Calculated properties

According to r2SCAN+D3(BJ), copper metasilicate (CuSiO₃) (space group Pmma, no. 51) (remark: not the ground state) has an average volume per atom of 11.2 Å³ per atom. As measured, CuSiO3 (R-3) has a volume of 15.50 Å³/atom (diffraction).

At the r²SCAN level, Fe3RuCoNi2 (space group Amm2) shows an average volume per atom of 11.8 Å³ per atom.

According to r²SCAN, Ca₂Ag (space group I4/mcm, no. 140) has an average volume per atom of 31.1 Å³ per atom.

At the PBEsol level, Sr₂RhH₅ (space group I4mm, no. 107) shows an average volume per atom of 13.4 Å³ per atom.

At the PET-OMAD-S+D3(BJ) (machine-learned potential) level, strontium metaantimonate (SrSb₂O₆) (space group C2/m, no. 12) shows an average volume per atom of 14.7 Å³ per atom. Measurements on SrSb2O6 (P-31m) find a volume of 14.35 Å³/atom (294 K, diffraction).

At the PET-OMat-S (machine-learned potential) level, PdNi₇ (space group R3̄m, no. 166) shows an average volume per atom of 11.5 Å³ per atom.

At the PBEsol level, Ir₂PbGe (space group Pmc2₁, no. 26) shows an average volume per atom of 18.2 Å³ per atom.

According to rev-vdW-DF2, Ga₈Te₅S₃ (space group Pm, no. 6) has an average volume per atom of 27.5 Å³ per atom.